DFT results

As2 Ga3 In2 Sb3 (Imm2)
functional: WC
computed electronic band gap: 0.00 eV

Au2 Na1 Rb3 Sb2 (Pm), fixed K3NaAu2Sb2 cell
functional: GGA-PBEsol
bulk modulus: 28 GPa

Ca1 Fe2 O4 Sr1 (I4/mmm)
functional: r²SCAN
formation enthalpy: -2.24 eV per atom

YAlO2S (P4mm), -1.2% biaxial strain in the (001) plane
functional: HSE
ε_⊥ (normal to the (001) plane): 0.820 %

NaCoCl3 (Cmc21)
functional: rev-vdW-DF2
net magnetic moment μ: 0.60 μ_B/atom

Ba1 Gd2 S3 (C2/m)
functional: HSE
formation enthalpy: -2.18 eV per atom

rock-salt NbC (Fm-3m), +1.6% biaxial strain in the (110) plane
functional: HSE
average DOS within approximately ±0.2 eV of the Fermi level: 0.300 states/eV per atom
average electron speed at the Fermi level: 9.890 10⁵ m/s

C15 NbCr2, +1% strain applied along the [110] axis
functional: SevenNet-0 (machine-learned potential)
V/N: 14.1 Å3/atom
measured: unstrained NbCr2 (Fd-3m): volume = 14.13 Å³/atom (diffraction)

Ag4 Co1 Cu5 (P3m1)
functional: GGA-PBEsol
formation enthalpy: 0.16 eV per atom

Mn1 Mo1 O6 Pb2 (I4/m)
functional: GGA-PBEsol
remark: doubtful
spin polarisation of the electronic states near the Fermi level: -67.90 %
maximum atom-resolved spin moment: 3.413 μB

Hf2 S5 Se3 Zr2 (Pm)
functional: TM
remark: doubtful: it includes the strain energy of another functional's geometry
formation enthalpy: -1.56 eV per atom

Cd1 Pb3 Sn1 Te5 (R3m)
functional: PET-OMAD-S (machine-learned potential)
elastic tensor component C44: 26.99 GPa
ν (Hill average): 0.322
polycrystalline longitudinal elastic wave velocity v_l: 2.852 km/s
transverse wave speed c_T in a polycrystalline solid: 1.460 km/s
θ_D from elastic constants: 154.1 K

Co1 Fe3 Pt4 (P4/mmm)
functional: EAM (force field)
remark: without LO-TO splitting
highest optical phonon frequency at Γ: 239 cm⁻¹

GePb5C5Sn (Pmm2)
functional: r²SCAN
D_calc: 8.810 g/cm3
average nearest-neighbour interatomic distance: 2.324 Å
a: 3.785 Å
b lattice parameter: 3.788 Å
c: 16.93 Å
d_avg (Pb site to first-shell neighbours): 2.316 Å

Sc4RhCo2Hg (R-3m), -2.4% biaxial strain in the (0001) plane
functional: HSE12
average DOS within approximately ±0.2 eV of the Fermi level: 0.329 states/eV per atom
spin polarisation of the electronic states near the Fermi level: 10.98 %
maximum atom-resolved spin moment: 1.844 μB

Li1 Pt1 V1 Zn1 (F-43m)
functional: N12
polycrystalline longitudinal elastic wave velocity v_l: 4.971 km/s
transverse wave speed c_T in a polycrystalline solid: 2.717 km/s
θ_D from elastic constants: 382.0 K